Calculated properties

Calculations on HfSnO4 (hafnium tin oxide) (P2_12_12, No. 18) with CHGNet 0.3.0 (machine-learned potential) yield a volume of 12 Å³/atom. Calculations on In4P3As (Amm2, No. 38) (-2% uniaxial deformation along [001]) with HSE06@PBE yield a calculated band gap of 1.0 eV. With PBEsol, we obtain for Na3GaO3 (C2/m) a mean electronic relative permittivity of 2.986 and a long-wavelength refractive index (mean over directions) of 1.728. With BLYP, we obtain for Nb3CP2 (R32, No. 155) a volume of 16 Å³/atom. Calculations on Eu2Os5GaSi8 (europium osmium gallium silicide) (I4/mmm, No. 139) with PBE+U yield an energy of formation of -0.2 eV/atom. With PBEsol, we obtain for ZrTa2C3 (zirconium tantalum carbide) (C2/m, No. 12) (ordered, space group Immm) a calculated band gap of 0.0 eV. Calculations on PbIn4Te7 (lead indium telluride) (P-3m1, No. 164) with PBE+D3(BJ) yield a volume of 31 Å³/atom. Calculations on NiO (nickel oxide) (R-3m, No. 166) (+2.4% uniaxial deformation along [0001]) with SCAN yield a net moment of 0.0 μB/atom. Calculations on Ca4ZnBi (P4mm) with PBE yield a calculated band gap of 0.0 eV. As measured, GeS (Pnma) has a volume of 20.48 Å³/atom (diffraction). Calculations on GeS (R3m, No. 160) with PBEsol yield a volume of 19 Å³/atom. Calculations on the Mg-Bi compound MgBi2 (Cmcm, No. 63) with LDA (remark: doubtful) yield a density of states within about 0.2 eV of the Fermi level of 0.517 states/eV per atom. With PBEsol, we obtain for MgCdTe2 (magnesium cadmium telluride) (P-4m2, No. 115) (remark: without LO-TO splitting) a top optical phonon of 255 cm-1.